Simulation summary

## C4 Nb1 Ti2 W1 (R3m, #160)
r²SCAN results
density: 8.340 g/cm³
mean distance to the nearest neighbour: 2.178 Å
lattice constant a: 3.092 Å
lattice constant c: 30.34 Å
mean distance from the Nb site to its 6 nearest neighbours: 2.218 Å

## Ra2Ba3SrSe6 (Cm)
HSE06 results
density: 5.388 g/cm³
mean distance to the nearest neighbour: 3.281 Å
lattice constant a: 24.41 Å
lattice constant b: 4.693 Å
lattice constant c: 8.132 Å
β of the conventional cell: 109.4 °

## S5 Sn1 Sr4 (R-3m, #166)
HSE06 results
density: 3.864 g/cm³
mean distance to the nearest neighbour: 2.998 Å
lattice constant a: 4.246 Å
lattice constant c: 51.98 Å
mean distance from the S site to its 6 nearest neighbours: 3.002 Å

## K2 Na1 P1 (F-43m, #216)
r²SCAN results
density: 2.045 g/cm³
mean distance to the nearest neighbour: 3.266 Å
lattice constant a: 7.543 Å
mean distance from the P site to its 8 nearest neighbours: 3.266 Å

## ordered Sr$_{0.5}$Ca$_{0.5}$Zn$_2$Bi$_2$ (C2/m, #12)
PBEsol results
density: 7.374 g/cm³
mean distance to the nearest neighbour: 2.864 Å
lattice constant a: 17.16 Å
lattice constant b: 4.577 Å
lattice constant c: 7.908 Å
β of the conventional cell: 117.3 °

## Co1 Fe2 Mn2 Ni1 (P4mm, #99)
r²SCAN results
density: 7.518 g/cm³
mean distance to the nearest neighbour: 2.544 Å
lattice constant a: 2.658 Å
lattice constant c: 10.60 Å
mean distance from the Mn site to its 12 nearest neighbours: 2.642 Å

## ordered Hg$_{0.75}$Zn$_{0.25}$Se$_{0.75}$Te$_{0.25}$ (R3m, #160)
r²SCAN results
density: 7.354 g/cm³
mean distance to the nearest neighbour: 2.565 Å
lattice constant a: 8.669 Å
lattice constant c: 10.74 Å
mean distance from Se to its 4 nearest neighbours: 2.641 Å

## Lu1 P6 Y3 Zr2 (Amm2, #38)
r²SCAN results
density: 5.364 g/cm³
mean distance to the nearest neighbour: 2.708 Å
lattice constant a: 5.513 Å
lattice constant b: 5.514 Å
lattice constant c: 16.50 Å
mean distance from Y to its 6 nearest neighbours: 2.771 Å

## InGa3N4 (P-43m)
r²SCAN results
density: 6.353 g/cm³
mean distance to the nearest neighbour: 1.989 Å
lattice constant a: 4.631 Å
mean distance from Ga to its 4 nearest neighbours: 1.970 Å
mean distance from In to its 4 nearest neighbours: 2.121 Å

## Al2 La1 Y1 (Amm2, #38)
r²SCAN results
density: 4.191 g/cm³
mean distance to the nearest neighbour: 2.937 Å
lattice constant a: 4.269 Å
lattice constant b: 4.548 Å
lattice constant c: 11.50 Å

## Li3LaAs2 (P-3m1)
PBEsol results
density: 4.595 g/cm³
mean distance to the nearest neighbour: 2.679 Å
lattice constant a: 4.308 Å
lattice constant c: 6.961 Å
mean distance from the La site to its 6 nearest neighbours: 3.073 Å
observed: a = 4.357 Å (single crystal, single-crystal X-ray diffraction)

## Pt3 Ti2 (C2/m, #12)
r²SCAN results
density: 14.72 g/cm³
mean distance to the nearest neighbour: 2.679 Å
lattice constant a: 8.741 Å
lattice constant b: 3.897 Å
lattice constant c: 6.117 Å
β of the conventional cell: 132.5 °